Simulation summary

When Ca2PI (R-3m) (at 300 K) is calculated with r2SCAN+rVV10, the median mean free path (MFP) of heat-conducting phonons is 10 nm, the median velocity of the phonons responsible for heat conduction is 2.3 km s⁻¹ and the median relaxation time of heat-carrying phonons is 6.4 ps.

We ran r2SCAN on La$_2$Ta$_3$O$_8$S$_2$ (Pnnm) (at 600 K) and found that its lattice thermal conductivity κ$_L$ is 2.5 W m-1 K-1, its lattice thermal conductivity without isotope scattering is 2.6 W m-1 K-1, its lattice thermal conductivity κ$_L$ for 100 nm grains is 2.1 W m-1 K-1, its lattice thermal diffusivity (D$_{lat}$) is 0.98 mm²/s, its C$_V$/V is 2.60 MJ/(m³ K) and its heat-capacity-weighted anharmonic phonon linewidth as a percentage of frequency is 4.5.

When LaTe$_3$ (Cmcm) is calculated with PBEsol + SOC, the relative increase in electrical resistivity with temperature at 300 K is 0.34 % per K, the 77 K resistivity is 6.1 μΩ-cm, the resistivity of a 8 nm nanowire along the most favorable of the three axes at 300 K is 36 μΩ-cm, the current-weighted electron mean free path at 300 K is 7.5 nm, the Drude scattering time τ at 300 K is 5.8 fs and the electronic thermal conductivity LσT at 300 K (Wiedemann–Franz) is 26 W m-1 K-1.

When Cd$_2$UO$_5$ (C2/c) is calculated with r2SCAN, the Cd root mean square displacement (1D RMSD) at 298 K is 0.111 Å, the U root mean square displacement (1D RMSD) at 298 K is 0.077 Å and the O root mean square displacement (1D RMSD) at 298 K is 0.117 Å.

When free holes in HgAsP (R3m) is calculated with HSE06 + SOC, the maximum power factor divided by relaxation time at 300 K is 19 ×10¹⁰ W/(m K² s), the maximum power factor divided by relaxation time at 600 K is 37 ×10¹⁰ W/(m K² s) and the maximum power factor divided by relaxation time at 900 K is 67 ×10¹⁰ W/(m K² s).

We ran r2SCAN+rVV10 on InSbTe3 (R3m) and found that its In c-axis RMS displacement at 298 K is 0.164 Å, its 298 K rms displacement ⟨u_⊥c²⟩^(1/2) of indium atoms is 0.130 Å, its Sb c-axis RMS displacement at 298 K is 0.135 Å, its 298 K rms displacement ⟨u_⊥c²⟩^(1/2) of antimony atoms is 0.113 Å, its Te c-axis RMS displacement at 298 K is 0.125 Å and its 298 K rms displacement ⟨u_⊥c²⟩^(1/2) of tellurium atoms is 0.116 Å.

We ran r2SCAN + SOC on free holes in Li$_3$SbO$_4$ (P2/c) and found that its Seebeck coefficient α for a doping density of 1e+18/cm³ at 900 K is 876 μV K⁻¹, its Seebeck coefficient α for a doping density of 1e+19/cm³ at 900 K is 678 μV K⁻¹, its Seebeck coefficient α for a doping density of 1e+20/cm³ at 900 K is 480 μV K⁻¹ and its Seebeck coefficient α for a doping density of 1e+21/cm³ at 900 K is 283 μV K⁻¹.

We ran r2SCAN on ordered Sr$_{0.5}$Ca$_{0.5}$Ga$_2$O$_4$ (Imm2) (remark: signs depend on the cell's orientation) and found that its piezoelectric stress coefficient e$_{15}$ is -0.01 C/m², its piezoelectric stress coefficient e$_{24}$ is -0.61 C/m², its piezoelectric stress coefficient e$_{31}$ is 0.11 C/m², its piezoelectric stress coefficient e$_{32}$ is 0.31 C/m² and its piezoelectric stress coefficient e$_{33}$ is -1.35 C/m².

When TiO (α) is measured, the formation enthalpy is -519 kJ/mol (298 K). We ran r2SCAN+U on epsilon-TiO and found that its heat of formation is -2.61 eV atom⁻¹.

Measurements on MnO2 (lambda, delithiated spinel, Fd-3m) find a highest zone-centre phonon of 640 cm⁻¹ (powder, ex situ Raman mapping). We ran r2SCAN+U on γ-MnO$_2$ (C2/m) (remark: without LO-TO splitting) and found that its top zone-centre optical mode is 806 cm-1.

We ran HSE06 + SOC on free holes in PtN$_2$S$_2$ (C2/m) and found that its Seebeck coefficient α for a doping density of 1e+18/cm³ at 600 K is 852 μV K⁻¹, its Seebeck coefficient α for a doping density of 1e+19/cm³ at 600 K is 653 μV K⁻¹, its Seebeck coefficient α for a doping density of 1e+20/cm³ at 600 K is 455 μV K⁻¹ and its Seebeck coefficient α for a doping density of 1e+21/cm³ at 600 K is 256 μV K⁻¹.

We ran r2SCAN on Sr$_2$SnO$_4$ (Pbam) and found that its mass-specific isochoric heat capacity at 298 K is 0.404 J g⁻¹ K⁻¹.